First-principles data

According to DFT-PBEsol, rock-salt yttrium monobismuthide has a D(E) averaged from about 0.2 eV below to about 0.2 eV above E_F of 0.154 states/eV per atom and an average band velocity magnitude at E_F of 7.412 10⁵ m/s.

According to hybrid DFT (HSE06), SrPbCrNbO₆ (No. 216) has a magnetic moment of 0.30 μ_B/atom.

At the DFT (r2SCAN) level, Lu2YSc3O9 (P3m1) (+3% biaxial strain in the (0001) plane) (remark: doubtful) shows an E_strain of 18.87 meV atom⁻¹.

At the SevenNet-0 (machine-learned potential) level, ZrNbSi₄ (No. 12) shows an enthalpy of formation of -0.58 eV per atom.

When GaN (hexagonal, P63mc) is measured, the hole mass is 0.8 m_e (300 K). At the DFT (LDA) level, beta-gallium mononitride shows a hole eff. mass (directional harmonic avg.) of 0.352 mₑ.

According to MACE-MPA-0 (machine-learned potential), Zr₄WSi₅ (No. 166) (P = 2 GPa) has a cell volume per atom of 18.4 Å³ per atom.

Experiment gives unstrained Ti4AlN3 (P63/mmc) a volume of 11.33 Å³/atom (diffraction). At the DFT-PBEsol level, Ti₄AlN₃ MAX phase ((0001) plane strained biaxially by +1%) shows a cell volume per atom of 11.2 Å³ per atom.

At the optB88-vdW level, GeSnO₃ (No. 38) shows an enthalpy of formation of -1.47 eV per atom.

At the rSCAN level, RhCo₂ (No. 12) (-3% strain applied along the [010] axis) shows a computed bandgap energy of 0.00 eV.

According to DFT-PBEsol, BST 50/50 (No. 123) (+3% strain applied along the [001] axis) has a cell volume per atom of 12.4 Å³ per atom.

According to PBE+U, Cd₂NiGaO₅ (No. 46) has a cell volume per atom of 12.2 Å³ per atom.

At the DFT (LDA) level, Pd₂Ni₂GeSi₃ (No. 6) shows a cell volume per atom of 13.3 Å³ per atom.

At the SevenNet-l3i5 (machine-learned potential) level, V₆FePt (No. 200) shows a cell volume per atom of 13.1 Å³ per atom.

According to DFT (r2SCAN), NbMoS3Se (P3m1) has a D(E) averaged from about 0.2 eV below to about 0.2 eV above E_F of 0.437 states/eV per atom.

According to DFT-PBE, Zr₃MoSi₄ (No. 6) has an average nearest-neighbor distance at the 7-coordinate Zr site of 2.758 Å.

As measured, unstrained NiPS3 (monoclinic layered honeycomb, C2/m) has an ordered moment of 1.05 μB (for Ni, quoted from earlier experiment). At the DFT (LDA) level, NiPS3 (C2/m) (-1% uniaxial strain along [100]) shows a maximum site-projected spin moment of 0.884 Bohr magnetons.